Simulation summary

Compound  Space group  System  Functional  Remark  Result  measured
ordered Hf0.75Ti0.25P  P-6m2, No. 187  -  r2SCAN meta-GGA  -  cell length a 3.624 Å; lattice constant c 24.33 Å; density 8.487 g/cc; mean nearest-neighbor separation 2.552 Å; shortest Ti–X distance (X any atom) 2.461 Å  -
Mo2Ni  I4/mcm, No. 140  +1.6% (001) biaxial strain  r2SCAN meta-GGA  -  cell length a 6.017 Å; lattice constant c 4.709 Å; density 9.764 g/cc; mean nearest-neighbor separation 2.499 Å; shortest bond length from Mo to its first coordination sphere 2.571 Å; largest Mo–ligand distance in the first coordination shell 2.585 Å  -
AgNi2VS4  P-42m  -1% biaxial strain in the (001) plane  DFT (PBEsol)  -  cell length a 5.205 Å; lattice constant c 5.719 Å; density 4.333 g/cc; mean nearest-neighbor separation 2.233 Å; shortest bond length from Ni to its first coordination sphere 2.194 Å; largest Ni–ligand distance in the first coordination shell 2.194 Å  -
C15 PuNi2  Fd-3m, No. 227  -  DFT (PBEsol)  doubtful  cell length a 6.986 Å; density 14.08 g/cc; mean nearest-neighbor separation 2.612 Å  a = 7.141 Å (Cu2Mg type, Pu-rich limit), density 13.1 g/cm³ (Cu2Mg type, X-ray)
SiSb4Te7  P-3m1  -  r2SCAN+rVV10  -  cell length a 4.251 Å; lattice constant c 24.09 Å; density 6.202 g/cc; mean nearest-neighbor separation 2.993 Å; shortest bond length from Te to its first coordination sphere 2.926 Å; largest Te–ligand distance in the first coordination shell 3.183 Å  -
Pb2SnSTe2  I4/mmm, No. 139  external pressure of 4.5 GPa  HSE06 hybrid DFT  -  cell length a 4.360 Å; lattice constant c 18.31 Å; density 7.828 g/cc; mean nearest-neighbor separation 2.970 Å; shortest bond length from Pb to its first coordination sphere 2.856 Å; largest Pb–ligand distance in the first coordination shell 3.215 Å  -
Hf2SnS4Se2  P3m1  +0.75% biaxial strain in the (0001) plane  r2SCAN+D3(BJ)  -  cell length a 3.708 Å; lattice constant c 17.96 Å; density 5.918 g/cc; mean nearest-neighbor separation 2.584 Å; shortest bond length from Se to its first coordination sphere 2.668 Å; largest Se–ligand distance in the first coordination shell 2.675 Å  -
RuPtNiAl  F-43m, No. 216  -  DFT (PBEsol)  -  cell length a 5.974 Å; density 11.89 g/cc; mean nearest-neighbor separation 2.587 Å  -
C4Cl4S3  P-1, No. 2  external pressure of 4.5 GPa  r2SCAN+D3(BJ)  -  cell length a 6.955 Å; unit-cell edge length b 7.383 Å; lattice constant c 8.349 Å; density 2.542 g/cc; mean nearest-neighbor separation 1.649 Å; shortest bond length from Cl to its first coordination sphere 1.683 Å  -
Cd2LaNi  Cmcm, No. 63  -  r2SCAN meta-GGA  -  cell length a 4.311 Å; unit-cell edge length b 9.806 Å; lattice constant c 8.184 Å; density 8.109 g/cc; mean nearest-neighbor separation 2.714 Å; shortest bond length from Cd to its first coordination sphere 2.778 Å  a = 4.272, b = 9.948, c = 8.165 Å (X-ray powder and single-crystal diffraction, on the paper's own axes)
YbBi2O4I  P4/mmm, No. 123  -  r2SCAN meta-GGA  -  cell length a 3.899 Å; lattice constant c 9.729 Å; density 8.779 g/cc; mean nearest-neighbor separation 2.405 Å  a = 3.875, c = 9.548 Å (diffraction)
Ga4Al2N3AsP2  R3, No. 146  +2.4% (0001) biaxial strain  r2SCAN meta-GGA  -  cell length a 6.218 Å; lattice constant c 17.42 Å; density 4.372 g/cc; mean nearest-neighbor separation 2.090 Å; shortest bond length from Al to its first coordination sphere 2.068 Å; largest Al–ligand distance in the first coordination shell 2.088 Å  -
Co4Mg3Ge  P4/mmm, No. 123  external pressure of 10 GPa  DFT (PBEsol)  -  cell length a 2.854 Å; lattice constant c 11.72 Å; density 6.630 g/cc; mean nearest-neighbor separation 2.463 Å; average first-shell bond length around the Mg site 2.647 Å  -
MgZnNa4Si2Se8  Amm2  at 3 GPa  HSE06 hybrid DFT  -  cell length a 7.764 Å; unit-cell edge length b 7.759 Å; lattice constant c 13.29 Å; density 3.608 g/cc; mean nearest-neighbor separation 2.407 Å; shortest bond length from Mg to its first coordination sphere 2.540 Å  -
Rh5Ge  C2/m, No. 12  external pressure of 6 GPa  r2SCAN meta-GGA  -  cell length a 4.633 Å; unit-cell edge length b 8.060 Å; lattice constant c 4.607 Å; density 12.02 g/cc; mean nearest-neighbor separation 2.655 Å; shortest bond length from Ge to its first coordination sphere 2.655 Å  -
GeCl2Br2  C2/c, No. 15  external pressure of 4.5 GPa  HSE06+D3  -  cell length a 11.15 Å; unit-cell edge length b 5.047 Å; lattice constant c 9.960 Å; density 3.996 g/cc; mean nearest-neighbor separation 2.165 Å; shortest bond length from Cl to its first coordination sphere 2.110 Å  -